DFT-PBEsol predicts that trigonal Zn₃S₂Se [#156] has a volume per atom of 20 Å3/atom. rev-vdW-DF2 gives rhombohedral PbSnCl₄ [#166] an elastic constant C13 of 15.33 GPa, an elastic constant C33 of 16.12 GPa, an elastic constant C44 of 9.60 GPa and a Poisson's ratio νH in the Hill approximation of 0.317. DFT-PBEsol predicts that InGaAs2 [Cm] (+0.8% uniaxial strain along [010]) has an energy relative to the unstrained structure of 0.370 meV atom⁻¹ and an axial stress under uniaxial loading (tensile positive) of 0.638 GPa. DFT (LDA) predicts that a sheet of SnMoSe4 (+0.8% uniaxial strain in its plane, at right angles to a shortest lattice vector) has a work function φ of 5.4 eV. PBE+D3(BJ) gives hexagonal SnMoS₄ [#187] a volume per atom of 19 Å3/atom. SevenNet-l3i5 (machine-learned potential) gives tetragonal Fe₂Pt₃Pd₃ [#99] a K0 of 220 GPa. DFT-PBEsol gives W4HfSi7 [Amm2] (at 4 GPa) a N(E) within ~0.4 eV of EF of 0.172 states/eV per atom. DFT-PBE predicts that tetragonal KCsClI [#123] (at 2 GPa) has an average electron effective mass of 0.40 m0. DFT-r2SCAN gives filled skutterudite CeRu₄P₁₂ (at 6 GPa) (remark: without LO-TO splitting) an ω_max(Γ) of 442 cm^-1. DFT-PBE gives trigonal Mo₃RuNi₂Si₃ [#156] a lattice parameter along the a axis of 3.955 Å, a c-axis lattice parameter of 10.11 Å, a density of 7.165 g cm⁻³, a mean nearest-neighbour distance of 2.403 Å, a d_min(Ru–first shell) of 2.431 Å and a maximum first-shell Ru–neighbour separation r_max of 2.570 Å. DFT (LDA) gives tetragonal Al₂PAs [#115] a volume per atom of 21 Å3/atom. DFT-PBE gives half-Heusler MnPtSn [F-43m] (-2% biaxial strain in the (111) plane) a total magnetic moment per atom of 1.2 μ_B/atom. Experimentally, unstrained MnPtSn (F-43m) has a net moment of 1.14 μB/atom. DFT-PBE gives orthorhombic HfReS₂Te₂ [#44] (+2% biaxial strain in the (001) plane) a N(E) within ~0.4 eV of EF of 0.490 states/eV per atom, an energy relative to the unstrained structure of 4.807 meV atom⁻¹ and a mean biaxial stress (tension positive) of 1.386 GPa. DFT-PBE predicts that cubic TiAgGa₂ [#225] (on the lattice of TiAgAl2) has a N(E) within ~0.2 eV of EF of 0.924 states/eV per atom, an average electron speed at the Fermi level of 2.852 10⁵ m/s, a Drude plasma energy ħω_p averaged over directions of 4.418 eV and a bulk resistivity × MFP, directional mean of 9.926 10⁻¹⁶ Ω m². rigid-ion Morse (force field) gives cubic MgZn₃O₄ [#215] (-1.5% uniaxial strain along [001]) a volume per atom of 12 Å3/atom. DFT-PBE gives MnP-type FeAs (-2.4% biaxial strain in the (010) plane) a total magnetic moment per atom of 0.0 μ_B/atom.